Simulation summary

CdF9K3Mn2 [No. 164] was studied in r²SCAN+U, where its formation energy equals -2.9 eV per atom.
MgZn4 [No. 63] was studied in r2SCAN, where its formation energy equals 0.0 eV per atom.
Within r²SCAN+rVV10, Br4Fr [No. 14] is found to have a formation energy of -0.9 eV per atom.
MnPd8V2 [No. 12] was studied in r2SCAN, where its formation energy equals -0.3 eV per atom.
C6H8N4 [No. 33] was studied in r²SCAN+rVV10, where its formation energy equals -0.1 eV per atom.
BaSr4Au2 [P21/m] was studied in r2SCAN, where its formation energy equals -0.4 eV per atom.
CoInLa5 [No. 123] was studied in r2SCAN, where its formation energy equals -0.2 eV per atom.
Within r2SCAN, GaIr2Ni [No. 123] is found to have a formation energy of -0.2 eV per atom.
AlMgSe4Y [No. 74] was studied in r²SCAN+rVV10, where its formation energy equals -1.5 eV per atom.
Li6O7Ru2 [No. 2] was studied in r2SCAN, where its formation energy equals -1.8 eV per atom.
CuLiO8Pu2 [No. 65] was studied in r2SCAN, where its formation energy equals -2.2 eV per atom.
MnO8TaV2 [No. 65] was studied in r²SCAN+U, where its formation energy equals -2.6 eV per atom.
Within r2SCAN, Cd2Lu [No. 191] is found to have a formation energy of -0.3 eV per atom.
Co4Ge10Tm5 [No. 127] was studied in r2SCAN, where its formation energy equals -0.6 eV per atom.
Au5Pd6Zn [No. 65] was studied in r2SCAN, where its formation energy equals -0.2 eV per atom.
Ag5Mg4 [No. 193] was studied in r2SCAN, where its formation energy equals -0.1 eV per atom.
Cl4F2K2V [No. 12] was studied in r²SCAN+U, where its formation energy equals -2.2 eV per atom.
La2Si3Zn5 [No. 99] was studied in r2SCAN, where its formation energy equals -0.5 eV per atom.
LaAu2Al5 [Immm] was studied in r2SCAN, where its formation energy equals -0.6 eV per atom.
C15H13ClNO2PSe [No. 2] was studied in r²SCAN+rVV10, where its formation energy equals -0.2 eV per atom.
BaLa2S4 [No. 62] was studied in r²SCAN+rVV10, where its formation energy equals -2.5 eV per atom.
GeIr2Nb2Si [No. 6] was studied in r2SCAN, where its formation energy equals -0.8 eV per atom.
Within r2SCAN, Ce2LiPuS5 [No. 36] is found to have a formation energy of -2.2 eV per atom.
Within r2SCAN, AlO5Ra3 [No. 140] is found to have a formation energy of -2.7 eV per atom.
Within r²SCAN+rVV10, ScPuI6 [C2/m] is found to have a formation energy of -1.4 eV per atom.
Within r2SCAN, K2MnO6Tl2 [No. 12] is found to have a formation energy of -1.4 eV per atom.
HfSe [No. 194] was studied in r2SCAN, where its formation energy equals -1.2 eV per atom.
Within r²SCAN+rVV10, RbKBeBr4 [P21/m] is found to have a formation energy of -1.7 eV per atom.
Within r2SCAN, CTa2 [No. 162] is found to have a formation energy of -0.6 eV per atom. Experiment gives CTa2 (P-3m1) a formation enthalpy of -200 kJ/mol, or -0.692 eV per atom (give or take 0.033, derived from data at 1,740 to 1,900 K, at 298 K, from equilibrium pressures of CO).
Within r²SCAN+rVV10, CsNbO4Tl2 [No. 31] is found to have a formation energy of -1.9 eV per atom.
CeCl6KSr [No. 163] was studied in r²SCAN+U, where its formation energy equals -2.6 eV per atom.
Within r²SCAN+U, Mn9TiO20 [C2/m] is found to have a formation energy of -1.9 eV per atom.